{"compound": "AgRhSe2", "space_group": "R-3m, #166", "method": "HSE", "calculated minimum direct band gap [eV]": 1.220, "stiffness matrix element C11 [GPa]": 128.8, "stiffness matrix element C12 [GPa]": 66.04, "stiffness matrix element C13 [GPa]": 57.29, "stiffness matrix element C33 [GPa]": 97.43, "stiffness matrix element C44 [GPa]": 0.85}
{"compound": "2H-silver aluminate", "system": "+2.25% shear strain between [11-20] and [0001]", "method": "HSE", "calculated minimum direct band gap [eV]": 4.144}
{"compound": "ordered LiSn0.5Ge0.5Se1.5S0.5", "space_group": "Cm, #8", "system": "+1.6% biaxial strain in the (100) plane, other dimensions held", "method": "HSE", "calculated minimum direct band gap [eV]": 2.316}
{"compound": "MgCd2InPd6Si2", "space_group": "R3m", "method": "HSE", "mean density of states in a window of roughly ±0.4 eV centred on EF [states/eV per atom]": 0.290, "highest zone-center phonon frequency of the computed cell [cm^-1]": 414.9}
{"compound": "Ir3Al5", "space_group": "P2/m, #10", "method": "MS-PBEl", "volume [Å^3/atom]": 16}
{"compound": "NiSn", "space_group": "Pm-3m, #221", "method": "r²SCAN", "mean density of states in a window of roughly ±0.2 eV centred on EF [states/eV per atom]": 0.518, "mean magnitude of the group velocity on the Fermi surface [10⁵ m/s]": 6.184}
{"compound": "LuZr3N4", "space_group": "Cmmm, #65", "method": "MACE-MPA-0 (machine-learned potential)", "volume [Å^3/atom]": 12}
{"compound": "RbAsCl3F", "space_group": "P1, #1", "system": "-4.5% biaxial strain in the (001) plane", "method": "GGA-PBEsol", "remark": "doubtful", "calculated bandgap energy [eV]": 3.5}
{"compound": "Nb3Pb", "space_group": "Cmcm, #63", "method": "PET-OMat-S (machine-learned potential)", "lowest Γ-point phonon frequency excluding acoustic modes (imaginary reported as negative) [cm^-1]": -79.43}
{"compound": "Hg2Ag3", "space_group": "C2/m, #12", "method": "vdW-DF-cx", "remark": "without LO-TO splitting", "highest phonon wavenumber at q = 0 (without LO–TO splitting) [cm^-1]": 159}
{"compound": "Tl2PbI2Cl2", "space_group": "Cm", "method": "GGA-PBEsol", "I–neighbour distance averaged over the 4 closest atoms [Å]": 3.311, "Cl–neighbour distance averaged over the 4 closest atoms [Å]": 3.093}
{"compound": "SrHgSn", "space_group": "P6_3mc, #186", "method": "r²SCAN", "formation energy from the elements [eV atom⁻¹]": -0.6}
{"compound": "Ba2ScRuO6", "space_group": "R-3m, #166", "system": "on the lattice of Ba2LaRuO6", "method": "r²SCAN", "remark": "doubtful: differences from other cells or methods may come from unequal k-meshes, smearings or other settings", "maximum local spin moment [μ_B]": 1.662, "observed": "unstrained Ba2ScRuO6 (Fm-3m): ordered moment 2.04 μB (for Ru, 3 K, neutron powder diffraction)"}
{"compound": "SrN3Cl", "space_group": "P2_1/m, #11", "method": "r²SCAN", "static dielectric constant κ": 8}
{"compound": "löllingite (iron diarsenide)", "system": "at 4 GPa", "method": "LDA", "volume [Å^3/atom]": 14, "observed": "FeAs2 (Pnnm) at ambient pressure: volume 15.23 Å³/atom (diffraction)"}
{"compound": "ordered SnS0.25Se0.25Te0.5", "space_group": "R3m, #160", "system": "+3.6% biaxial strain in the (11-20) plane", "method": "mBJ", "remark": "doubtful: the cells may differ in a second way, such as a distortion that only some of them made, so their differences needn't come from the stated change", "calculated bandgap energy [eV]": 0.3}
{"compound": "RbAlBr5Cl", "space_group": "P1", "method": "GGA-PBEsol", "arithmetic mean of the Voigt and Reuss shear moduli [GPa]": 2.54, "Hill-averaged Young's modulus [GPa]": 6.57, "highest zone-center phonon frequency of the computed cell [cm^-1]": 474.0, "ΔE_mix vs. P1 RbAlBr6 and P1 RbAlCl6 [meV atom⁻¹]": -20.57, "Poisson's ratio (Hill)": 0.293, "longitudinal sound speed in the polycrystalline material [km s⁻¹]": 1.685}
{"compound": "ZrTaWMo", "space_group": "Pm, #6", "method": "HSE12s", "mean density of states in a window of roughly ±0.2 eV centred on EF [states/eV per atom]": 0.852, "mean magnitude of the group velocity on the Fermi surface [10⁵ m/s]": 4.520}
{"compound": "Ag3TaSSe3", "space_group": "R3m, #160", "method": "HLE17", "me* [m₀]": 1.74}
{"compound": "CsZnAgSe2", "space_group": "Cmme, #67", "method": "GGA-PBEsol", "orientationally averaged electronic relative permittivity εr,∞": 5.838, "n∞ (orientational average)": 2.416}
{"compound": "ordered RbMgP0.5As0.5", "space_group": "P4mm, #99", "method": "PET-OMAD-S (machine-learned potential)", "volume [Å^3/atom]": 27}
{"compound": "RbK2P", "space_group": "Fm-3m, #225", "method": "MACE-MPA-0 (machine-learned potential)", "lowest Γ-point phonon frequency excluding acoustic modes (imaginary reported as negative) [cm^-1]": 75.95}
{"compound": "NbPtGa", "space_group": "F-43m", "system": "+2% uniaxial strain along [001], other dimensions held", "method": "MS-PBEl", "energy relative to the unstrained structure [meV atom⁻¹]": 5.033, "stress along the uniaxial loading direction (positive for tension) [GPa]": 4.532}
{"compound": "IrAgCu2", "space_group": "Pmm2, #25", "method": "r²SCAN", "volume [Å^3/atom]": 14}